Computed values

Li6Ba8Mg2NF23 in Immm, orthorhombic by r²SCAN => bulk modulus B0 79 GPa
BeGe2B2O8 in I4_1/acd, tetragonal by r²SCAN => bulk modulus B0 266 GPa
Sc7GaN7 in P3m1, trigonal by r²SCAN => bulk modulus B0 183 GPa
Lu4NiAu3Pb4 in P-43m, cubic by r²SCAN => bulk modulus B0 86 GPa
VPt8 in I4/mmm, tetragonal by r²SCAN => bulk modulus B0 272 GPa
Hf2AlSi3 in Amm2, orthorhombic by r²SCAN => bulk modulus B0 133 GPa
ordered K0.5Na0.5H2N3O9 in P1, triclinic by r2SCAN+rVV10 => bulk modulus B0 18 GPa
melilite-type Sr2MgSi2O7 by r2SCAN+rVV10 => bulk modulus B0 97 GPa [experimental value: bulk modulus 107 GPa (high-pressure synchrotron X-ray diffraction)]
Fe3Ni4Al in I4/mmm by r²SCAN => bulk modulus B0 186 GPa
Pd9Zn3B in P21/c by r²SCAN => bulk modulus B0 164 GPa
Sc2AlTe in Cmcm, orthorhombic by r²SCAN => bulk modulus B0 68 GPa
Ag4W9S18I4 in C2, monoclinic by r2SCAN+rVV10 => bulk modulus B0 38 GPa
MnTi3O6 in R3, rhombohedral by r²SCAN => bulk modulus B0 204 GPa
BaMgSbF in P4/nmm by r2SCAN+rVV10 => bulk modulus B0 44 GPa
CsNiCu5AlGe2 in P3m1, trigonal by r²SCAN => bulk modulus B0 70 GPa
KRh6Ga4Te2 in P4/mmm, tetragonal by r2SCAN+rVV10 => bulk modulus B0 75 GPa